HfMoO5 (I4mm), at 5 GPa
functional: PET-OMat-S (machine-learned potential)
volume: 18.6 Å³ per atom

copper thiogallate (P-6m2, #187)
functional: PBE+D3(BJ)
volume: 20.1 Å³ per atom
measured: CuGaS2 (I-42d): volume = 18.75 Å³/atom (diffraction)

BaSrF4 (P4/mmm, #123), under biaxial strain of +2% in the (100) plane
functional: GGA-PBE
volume: 19.0 Å³ per atom

C54 TiGe2 (Fddd), -1.5% biaxial strain in the (001) plane
functional: GGA-PBEsol
volume: 15.1 Å³ per atom
measured: unstrained TiGe2 (Fddd): volume = 15.97 Å³/atom (diffraction)

HfW2VN2 (P4mm, #99), external pressure of 8 GPa
functional: PET-OMat-S (machine-learned potential)
volume: 11.9 Å³ per atom

CsTi2P2 (I4/mmm)
functional: GGA-PBE
volume: 26.8 Å³ per atom

zirconium chloride (P2/c, #13)
functional: PET-MAD-S 1.6+D3(BJ) (machine-learned potential)
volume: 27.4 Å³ per atom
measured: volume = 27.82 Å³/atom (diffraction)

CdBe3S2Te2 (Cmm2)
functional: SevenNet-0 (machine-learned potential)
volume: 21.2 Å³ per atom

WMo4 (R-3m, #166)
functional: PET-OMAD-S (machine-learned potential)
volume: 15.8 Å³ per atom

Pb3SnS2Se2 (Pmmm, #47), ε_[100] = -2%, uniaxial
functional: revPBE
volume: 28.6 Å³ per atom

Pt3Cd3SnSb (Pm), +2% biaxial strain in the (100) plane
functional: PET-OMat-S (machine-learned potential)
volume: 21.4 Å³ per atom

B5P3As2 (R3m), +1% biaxial strain in the (0001) plane
functional: DFT-LDA
volume: 12.3 Å³ per atom

NbMo (Cmmm, #65), external pressure of 4 GPa
functional: GGA-PBEsol
volume: 16.1 Å³ per atom

SnGe5N8 (Pm), -1.2% biaxial strain in the (001) plane
functional: r²SCAN
volume: 12.8 Å³ per atom

Ge5Si9 (R3m, #160), ε_[0001] = -1.5%, uniaxial
functional: PET-MAD-S 1.6 (machine-learned potential)
volume: 20.8 Å³ per atom

gold, under biaxial strain of +4.5% in the (001) plane
functional: SevenNet-0 (machine-learned potential)
volume: 18.3 Å³ per atom
measured: unstrained Au (Fm-3m): volume = 16.96 Å³/atom (diffraction)

TiVWGe6 (P2), +2.4% uniaxial strain along [010]
functional: RPBE
volume: 16.0 Å³ per atom

VNbAl6 (C2/m), at 8 GPa
functional: GGA-PBEsol
volume: 14.3 Å³ per atom

gadolinium scandium oxide (Pnma, #62), ε_[100] = +3%, uniaxial
functional: GGA-PBE
volume: 12.9 Å³ per atom
measured: unstrained GdScO3 (Pnma): volume = 12.47 Å³/atom (diffraction)

CsCl-type MgLa
functional: GGA-PBE
volume: 31.2 Å³ per atom
measured: volume = 31.29 Å³/atom (diffraction)

AlGa2N3 (Imm2, #44), under biaxial strain of +1% in the (001) plane
functional: GGA-PBEsol
volume: 11.2 Å³ per atom

CdHgS2 (Pmm2, #25), under biaxial strain of -3% in the (100) plane
functional: PET-OMat-S (machine-learned potential)
volume: 25.7 Å³ per atom

InAl3AsSb3 (Cm)
functional: GGA-PBEsol
volume: 28.8 Å³ per atom

Bi2Pd (I4/mmm, #139)
functional: r²SCAN+rVV10
volume: 24.7 Å³ per atom
measured: volume = 24.46 Å³/atom (diffraction)

BAlAsSb (R3m, #160), external pressure of 4 GPa
functional: GGA-PBEsol
volume: 18.1 Å³ per atom

GeC5Si2 (Cm, #8), ε_[100] = -1%, uniaxial
functional: GFN1-xTB (tight binding)
volume: 9.8 Å³ per atom

chalcopyrite magnesium silicon nitride, ε_[001] = +0.8%, uniaxial
functional: GGA-PBE
volume: 10.8 Å³ per atom

IrAg3 (Cmmm, #65), external pressure of 4 GPa
functional: GGA-PBEsol
volume: 15.6 Å³ per atom

AgAsNF (R3m, #160)
functional: SevenNet-0+D3(BJ) (machine-learned potential)
volume: 13.1 Å³ per atom

Al2NP (P3m1), -1.2% biaxial strain in the (10-10) plane
functional: DFT-LDA
volume: 14.5 Å³ per atom

trigermanium tetranitride (P31c, #159), under biaxial strain of +1% in the (0001) plane
functional: PET-OMat-S (machine-learned potential)
volume: 13.0 Å³ per atom

KHgSb (P6_3/mmc, #194)
functional: PBE+D3(BJ)
remark: doubtful: it relaxed to a cell whose proportions differ from the given one's by over 8%
volume: 31.4 Å³ per atom